Simulation summary

tetragonal ordered MgTe0.25Se0.75 (space group I-42m) / DD-RSH-CAM with spin-orbit coupling / theoretical E_g: 3.92 eV
SbSiI7 (space group P-3) / r2SCAN+rVV10 / average volume per atom: 42.9 Å^3/atom
monoclinic TlCsSe (space group C2/m) / DFT (PBE) / average volume per atom: 43.7 Å^3/atom
BaFe4O7 (space group P63/m) / r2SCAN+U / average volume per atom: 13.3 Å^3/atom [observed: volume = 13.27 Å³/atom (diffraction)]
vacancy-ordered double perovskite rubidium hexaiodopalladate / DFT (r2SCAN) / net magnetic moment μ: 0.00 μB/atom
hexagonal TaU3Sb5 (space group P63/mcm) / r2SCAN+rVV10 (remark: the magnetic order is undecided) / largest atomic magnetic moment: 2.57 Bohr magnetons / saturation magnetisation μ_0M_s: 0.16 T / magnitude of the spin polarisation P at the Fermi energy: 12 % / energy gain of the FM state over the most stable alternative spin configuration: -3 meV per magnetic atom
Bi2S3 (space group P-3m1) / an optimally tuned hybrid (PBE-based, with a spin-orbit correction) / theoretical difference between the minimum direct gap and the fundamental gap with the optimally tuned hybrid functional: 0.01 eV
tetragonal MnB2O4 (space group I422) / r2SCAN+U / formation energy from the elements: -2.35 eV/atom
tetragonal CrLiS2 (space group I41/amd) / DFT (PBE) / formation energy from the elements: -0.89 eV/atom
rhombohedral ReSrN3 (space group R3m) / hybrid DFT (HSE06) / theoretical E_g: 1.42 eV
U2CP (space group R-3m) / DFT (r2SCAN) / mass density: 11.22 g/cm³ / E_hull (compound itself excluded from the hull): 86 meV atom⁻¹ / cohesive energy E_c: 6.20 eV/atom / density of states at the Fermi level: 0.47 per eV per atom
Li3B2Cl9 (space group P21) / r2SCAN+rVV10 / average volume per atom: 21.4 Å^3/atom